* Sr3CaSb2O9 (space group P21/c): r2SCAN meta-GGA volume 13.7 Å³/atom
* HTB-FeF3 (space group Cmcm): r2SCAN+U volume 14.9 Å³/atom; vs lab value: FeF3 (R-3c): volume 12.98 Å³/atom (diffraction)